{"compound": "tetragonal perovskite PbTiO3", "method": "DFT (PBE)", "shear modulus (Hill average) [GPa]": 38.33, "Young's modulus (Hill average) [GPa]": 95.86, "elastic constant C11 [GPa]": 174.8, "elastic constant C12 [GPa]": 80.79, "elastic constant C13 [GPa]": 47.23, "measured": "Young's modulus 81 GPa (298 K), C11 237 GPa (tetragonal), C12 101 GPa (Brillouin scattering), C13 99 GPa (single crystal, Brillouin scattering)"}
{"compound": "1T-PtSe2", "method": "DFT-LDA", "density of states within about 0.2 eV of the Fermi level [states/eV per atom]": 0.255}